First-principles data

At the hybrid DFT (HSE06) level, rhombohedral Ac3NS3 (space group R3c) shows a calculated least direct gap of 3.31 eV.
According to DFT (r2SCAN), 2H-LiNbS2 (space group P63/mmc) has a calculated band gap of 0.83 eV.
At the DFT (r2SCAN) level, Mn2Ge (space group P63/mmc) shows a density of 6.85 g/cm³, an energy above competing phases of 42 meV/atom, a cohesive energy of 3.59 eV/atom and a states at Fermi level of 0.53 per eV per atom.
At the r²SCAN+rVV10 level, monoclinic Ni2P2O7 (space group C2/m) shows a formation energy of -2.02 eV/atom.
At the DFT (r2SCAN) level, rhombohedral CoFe2VO6 (space group R3) shows a formation energy of -1.84 eV/atom.
According to DFT (r2SCAN), CdS2O7 (space group P212121) has a net magnetic moment of 0.00 μB/atom.
At the HSEsol level, tetragonal NaZnAlSb2 (space group I-4m2) shows a calculated least direct gap of 0.11 eV and a density of 4.53 g/cm³.
According to DFT (r2SCAN), MnRhSn (space group P4/nmm) has a largest atomic moment of 4.06 μB, a magnetisation of 0.92 T, a size of the spin polarisation at Fermi level of 8 % and a lead of parallel spins over the best other order of 19.9 meV per magnetic atom.
According to hybrid DFT (HSE06), tetragonal K2HgGeSe4 (space group I-42m) has a calculated least direct gap of 2.51 eV.
According to DFT (r2SCAN), CoHfF6 (space group Fm-3m) has a density of 4.48 g/cm³, an energy above competing phases of 24 meV/atom and a cohesive energy of 5.41 eV/atom.
According to the learned potential PET-OMATPES, at its own relaxed structure and not DFT's, Lu12Ni5Zn2 (space group Imm2) has a volume in a learned potential, at its own relaxed structure of 21.84 Å³ per atom, a formation energy in a learned potential, at its own relaxed structures of -0.328 eV per atom and an energy above rivals in a learned potential, at its own relaxed structures of 43 meV per atom.
At the DFT-PBE level, hexagonal TbB3O6 (space group P6_3) (remark: 4f moments left out) shows a net magnetic moment of 0.00 μB/atom.
At the PBEsol, harmonic level, K2Pd3Se4 (space group Fmmm) shows a lowest optical phonon at Γ (negative if imaginary) by PBEsol of 68 cm⁻¹, a highest phonon at Γ without the LO shift by PBEsol of 257 cm⁻¹, a lowest phonon among the waves that double the cell (negative if imaginary) by PBEsol of 17 cm⁻¹, a most imaginary phonon (negative, or 0 if there is none) by PBEsol of 0 cm⁻¹, a top of the phonon spectrum by PBEsol of 259 cm⁻¹ and a mean phonon frequency by PBEsol of 131 cm⁻¹.
According to hybrid DFT (HSE06), monoclinic Tl2BiInO4 (space group P2/c) has a calculated least direct gap of 1.00 eV.
In experiments on Na2BaCoV2O8 (P-3m1), the ordered moment is 2.2 μB (for Co, 0.3 K, neutron powder diffraction). At the r²SCAN+U level, trigonal Na2BaCoV2O8 (space group P-3) (remark: the magnetic order is undecided) shows a largest atomic moment of 2.62 μB, a magnetisation of 0.19 T and a lead of parallel spins over the best other order of 0.0 meV per magnetic atom.
According to DFT (r2SCAN), cubic Y4NiGa12 (space group Im-3m) has a formation energy of -0.59 eV/atom.
At the r²SCAN+rVV10 level, orthorhombic InVBr3 (space group Cmcm) shows a volume of 28.5 Å³/atom.
At the DFT (r2SCAN) level, orthorhombic CuGe2N3 (space group Cmc2_1) shows a density of 6.19 g/cm³, an energy above competing phases of 110 meV/atom and a cohesive energy of 4.36 eV/atom.
According to r²SCAN+U, CoCr2O7 (space group C2) has a density of 3.38 g/cm³ and an energy above competing phases of 16 meV/atom.
At the r²SCAN+U level, monoclinic AlCr3O6 (space group C2) shows a density of 4.92 g/cm³ and an energy above competing phases of 12 meV/atom.
According to DFT (r2SCAN), monoclinic KNaSnSi (space group C2/c) has a volume of 33.3 Å³/atom.
According to hybrid DFT (HSE06), Mn2SiSe4 olivine has a calculated band gap of 1.87 eV.
Experimentally, PbF2 (Pnma) has a formation enthalpy of -664 kJ/mol (orthorhombic). According to DFT-PBE, α-PbF2 (space group Pnma) has a formation energy of -2.35 eV/atom.
At the DFT-PBE level, monoclinic Co2Pd2Au (space group C2/m) shows a net magnetic moment of 0.86 μB/atom.